{"formula": "ScCr₂Te₄", "sg": "C2/m", "case": "(010)-oriented surface, 9.9 Å film", "xc": "HSE12s", "remark": "doubtful: it includes the strain energy of another functional's geometry", "surface energy σ [J/m2]": 0.52}
{"formula": "ordered Ga₀.₅Al₀.₅Se₀.₅S₀.₅", "sg": "P3̄m1", "xc": "MACE-MPA-0+D3(BJ) (machine-learned potential)", "single-crystal elastic constant C44 [GPa]": 12.24, "ν_VRH": 0.260}
{"formula": "InGa₅P₂As₄", "sg": "Pmm2", "case": "neutral Ga vacancy (site 4 of 5), 24-atom cell, from the pure elements", "xc": "MACE-MPA-0 (machine-learned potential)", "formation energy E_f [eV]": 2.52}
{"formula": "CaMg₂CdTe₃Se", "sg": "Immm", "xc": "HSE", "remark": "doubtful: the cell and its end members may not have kept one structure", "E_mix (ref. CaMg₂CdSe₄ and CaMg₂CdTe₄, both I4/mmm) [meV/atom]": 9.726}
{"formula": "PdCu₇", "sg": "Fm3̄m", "case": "Ag replacing Pd, 1 in 4", "xc": "HSE", "remark": "doubtful: it includes the strain energy of another functional's geometry", "substitution energy [eV]": 1.07}
{"formula": "Ba₅Ta₄O₁₅", "sg": "P3̄m1", "case": "Mn replacing Ta (3-fold site), 1 in 4", "xc": "mTASK", "total spin moment per cell [μB]": 2.015, "largest atomic spin magnetic moment [μB]": 2.500}
{"formula": "Pd3Ni4", "sg": "R3m", "case": "(11-20) surface, 5.2 Å film", "xc": "r²SCAN", "⟨dNN⟩ [angstrom]": 2.450, "slab thickness between the outermost nuclei [angstrom]": 4.202, "shortest interatomic distance [angstrom]": 2.336}
{"formula": "YAuSi", "sg": "Pnma", "case": "neutral H in an interstitial position, 24-atom cell, from the pure elements", "xc": "BEEF-vdW", "remark": "doubtful: it includes the strain energy of another functional's geometry", "formation energy E_f [eV]": 0.13}
{"formula": "K2CdGeSe4", "sg": "I-4", "case": "(100) surface, 11.3 Å film", "xc": "HSE", "calculated energy gap [eV]": 2.52}
{"formula": "ordered In₀.₅Al₀.₅N", "sg": "Pna2₁", "case": "(010)-oriented surface, 16.6 Å film", "xc": "HSE", "surface energy σ [J/m2]": 1.88}
{"formula": "BiGaTeO₆", "sg": "P312", "case": "(112̄0)-oriented surface, 5.2 Å film", "measured": "bulk BiGaTeO6 (P312): band gap 3.49 eV (298 K, UV-vis diffuse reflectance)", "xc": "HSEsol+SOC", "calculated energy gap [eV]": 3.69}
{"formula": "Rb2LiRhBr6", "sg": "P-3m1", "case": "(11-20) surface, 14.5 Å film", "xc": "GGA-PBEsol", "ionization potential (IP) [eV]": 5.62}
{"formula": "Ti₃SiO₈", "sg": "Pm", "case": "vanadium replacing Ti (site 3 of 3), 1 in 6", "xc": "r²SCAN", "total spin moment per cell [μB]": 1, "largest atomic spin magnetic moment [μB]": 0.770}
{"formula": "ScPt₃Al₂", "sg": "P6₃/mmc", "case": "(101̄0)-oriented surface, 3.7 Å film", "xc": "HSE12s", "work function Φ [eV]": 4.46}
{"formula": "Ti2RuB2", "sg": "P4/mbm", "case": "neutral Ru-on-Ti antisite, 30-atom cell, from the pure elements", "xc": "SevenNet-l3i5 (machine-learned potential)", "formation energy E_f [eV]": 1.36}
{"formula": "RbHS", "sg": "Cmcm", "case": "(100)-oriented surface, 4.9 Å film", "xc": "HSE", "slab thickness between the outermost nuclei [angstrom]": 4.209, "shortest interatomic distance [angstrom]": 1.337}
{"formula": "AlAs", "sg": "P4₂/mnm", "case": "Si replacing As, 1 in 16", "xc": "optB88-vdW", "remark": "doubtful: it includes the strain energy of another functional's geometry", "substitution energy [eV]": 2.00}
{"formula": "HfGe", "sg": "Fm3̄m", "xc": "HSE", "volume [Å³ per atom]": 19.7}
{"formula": "ordered AlTe₀.₂₅Se₀.₅S₀.₂₅", "sg": "P3m1", "case": "Bi replacing S, 1 in 4", "xc": "rev-vdW-DF2", "substitution energy [eV]": 2.87}
{"formula": "Zr₄Sn₂CN", "sg": "P3̄m1", "case": "neutral Sn-on-Zr antisite defect (next to 3 C), 32-atom cell, from the pure elements", "xc": "HSE", "remark": "doubtful: it includes the strain energy of another functional's geometry", "formation energy E_f [eV]": 4.59}
{"formula": "MoRu3Al2", "sg": "P4/mmm", "case": "(110) surface, 4.2 Å film", "xc": "HSEsol", "calculated energy gap [eV]": 0.00}
{"formula": "LaBrI₂", "sg": "P2₁/m", "case": "neutral La vacancy, 32-atom cell", "xc": "DD-RSH-CAM", "calculated largest energy gap near the Fermi level [eV]": 2.522, "calculated HOMO-LUMO gap [eV]": 0.527, "total spin moment per cell [μB]": 3, "largest atomic spin magnetic moment [μB]": 0.531}
{"formula": "HfZrTiS₆", "case": "Cl replacing S (next to 2 Hf and 1 Zr) in a sheet, 3.33% Cl", "xc": "HSE", "electron affinity (EA) [eV]": 5.15}
{"formula": "TaNb₅W₄Mo₂", "sg": "I4mm", "xc": "N12", "E_f [eV/atom]": -0.08}